{"compound": "Bi6O12W", "space_group": "#148", "method": "r²SCAN", "computed minimum vertical band gap [eV]": 2.920}
{"compound": "BeCd3Te4", "space_group": "#115", "method": "PBEsol", "computed minimum vertical band gap [eV]": 1.022}
{"compound": "Li2S2SiTe2Zn", "space_group": "#5", "method": "HSE06", "computed minimum vertical band gap [eV]": 2.708, "median optical excitation energy [eV]": 6.376}
{"compound": "MgPb2ZnS4", "space_group": "I-4", "system": "at 1 GPa", "method": "HSE06", "computed minimum vertical band gap [eV]": 2.363}
{"compound": "ordered Pb2HgSe0.5Te2.5", "space_group": "#8", "method": "HSE06", "computed minimum vertical band gap [eV]": 1.458}
{"compound": "KNb3O9Rb2", "space_group": "#156", "system": "under 12 GPa pressure", "method": "revPBE0", "computed minimum vertical band gap [eV]": 4.472, "median optical excitation energy [eV]": 9.433}
{"compound": "silver tetrachloroaurate", "space_group": "#12", "method": "HSE06+D3", "computed minimum vertical band gap [eV]": 2.237}
{"compound": "yttrium orthovanadate", "space_group": "#141", "system": "(100) in-plane biaxial strain of -2%", "measured": "YVO4 (I41/amd): optical gap = 3.78 eV (at an unstated temperature, by optical absorption, on a single crystal)", "method": "LDA", "computed minimum vertical band gap [eV]": 2.969}
{"compound": "Al2AsGa4Sb5", "space_group": "#5", "system": "(001) in-plane biaxial strain of +0.5%", "method": "HSE06", "computed minimum vertical band gap [eV]": 1.071, "directionally averaged hole effective mass (harmonic mean) [m0]": 0.138, "E_strain [meV/atom]": 0.420, "mean in-plane normal stress in the tension-positive convention [GPa]": 0.553}
{"compound": "tribromofluoromethane", "space_group": "#62", "system": "under 3 GPa pressure", "method": "r2SCAN+D3(BJ)", "computed minimum vertical band gap [eV]": 3.580}
{"compound": "ordered Pb2SnS1.5Te1.5", "space_group": "#156", "method": "GW (G₀W₀@HSE06)", "computed minimum vertical band gap [eV]": 0.631}
{"compound": "ordered NbReS3.5Te0.5", "space_group": "#6", "method": "HSE06+D3", "computed minimum vertical band gap [eV]": 1.644}
{"compound": "ordered Sc0.8Ga0.2N", "space_group": "#119", "method": "HSE06", "computed minimum vertical band gap [eV]": 3.479}
{"compound": "GaPd2SbTi2", "space_group": "#40", "method": "PBEsol", "computed minimum vertical band gap [eV]": 0.594}
{"compound": "anatase titania", "system": "(001) in-plane biaxial strain of -2%", "measured": "unstrained TiO2 (anatase, I41/amd): smallest direct gap = 3.5 eV", "method": "PBE0", "computed minimum vertical band gap [eV]": 4.967}
{"compound": "potassium cyanide", "space_group": "#160", "method": "HSE06", "computed minimum vertical band gap [eV]": 7.250, "directionally averaged hole effective mass (harmonic mean) [m0]": 3.574}